Simulation summary

Compound, Space group, Case, measured, Theory, V/N [Å³ per atom]
Zn₅MgO₆, P3̄m1, at 3 GPa, -, vdW-DF-cx, 9.6
CeRbS₂, R3̄m, -, "volume = 29.77 Å³/atom (293 K, diffraction)", HSE06, 30.1
Ag₃La₂Si, Pmm2, -, -, HSE06, 24.6
AgCu₃Cl₄, I4̄2m, under biaxial strain of -1.6% in the (001) plane, -, PBEsol, 19.9
BeZnGe₂Bi₄, I4̄, -, -, r²SCAN, 29.8
La₆Sb₂Se₃S, C2, -, -, HSE06, 29.8
lanthanum lutetium oxide, Pnma, +2% uniaxial strain parallel to [100], -, PET-OMat-S (machine-learned potential), 14.8
BaZnO2, P3121, -2.4% uniaxial strain along [0001], unstrained BaZnO2 (P3121): volume = 17.00 Å³/atom (diffraction), MACE-MPA-0+D3(BJ) (machine-learned potential), 17.1
ordered MgTe₀.₇₅Se₀.₂₅, P6₃mc, -, -, MS2, 31.6
quartz-type germanium oxide, -, under biaxial strain of -1.5% in the (0001) plane, "unstrained GeO2 (P3121): volume = 13.54 Å³/atom (298 K, diffraction)", r²SCAN, 13.3
InAuSc₂, P4/mmm, -, -, r²SCAN, 20.9
wurtzite beryllium monosulfide, -, at 8 GPa, -, r²SCAN, 13.5